Computed values

## C22H10Cl4N2 (P-1, no. 2), at 1.5 GPa
r2SCAN+rVV10 results
volume: 11 A^3/atom
experimental value: C22H10Cl4N2 (P-1) at ambient pressure: volume = 12.57 Å³/atom (174 K, diffraction)